With GGA-PBE, we obtain for Nb2Bi (I4/mmm, No. 139) an average volume per atom of 20.6 Å^3/atom.
With GGA-PBE, we obtain for MnRh3As (P4/nmm, No. 129) an average volume per atom of 14.9 Å^3/atom.
With HSEsol, we obtain for Tl3SbS3 (R3m, No. 160) an average volume per atom of 27.4 Å^3/atom.
With HSE06+D3, we obtain for HgInGaSe4 (I-4, No. 82) an average volume per atom of 25.8 Å^3/atom.
With GGA-PBE, we obtain for Be7B2C3 (R3m, No. 160) an average volume per atom of 6.8 Å^3/atom.
With r2SCAN+rVV10, we obtain for BaCu6Si2 (P4/mmm, No. 123) an average volume per atom of 16.3 Å^3/atom.
With GGA-PBE, we obtain for Ti3B4 (Immm, No. 71) an average volume per atom of 9.7 Å^3/atom.
With r²SCAN, we obtain for ordered MoMn2Ga0.5Al0.5 (R-3m, No. 166) an average volume per atom of 14.4 Å^3/atom.
With GGA-PBEsol, we obtain for NpPd2Ge2 (P4/nmm, No. 129) an average volume per atom of 18.0 Å^3/atom.
Calculations on TiCl3 (Fddd) with r2SCAN+U+rVV10 yield an average volume per atom of 24.1 Å^3/atom. When TiCl3 (R-3) is measured, the volume is 24.04 Å³/atom (diffraction).
Calculations on Sr3LaMnCrO8 (Amm2, No. 38) with r2SCAN+U yield an average volume per atom of 13.1 Å^3/atom.
Calculations on AsOF3 (R3m, No. 160) with r2SCAN+D4 yield an average volume per atom of 13.4 Å^3/atom.
Calculations on ordered Ba0.5Sr0.5CO3 (Pmn2_1, No. 31) with r²SCAN yield an average volume per atom of 14.1 Å^3/atom.
Calculations on Na2TiO3 (C2/c, No. 15) with HSE yield an average volume per atom of 13.3 Å^3/atom.
Calculations on K2Ca3Ge8 (P1, No. 1) with r²SCAN yield an average volume per atom of 29.1 Å^3/atom.
With r²SCAN, we obtain for CuMnInTe3 (Cc, No. 9) an average volume per atom of 30.7 Å^3/atom.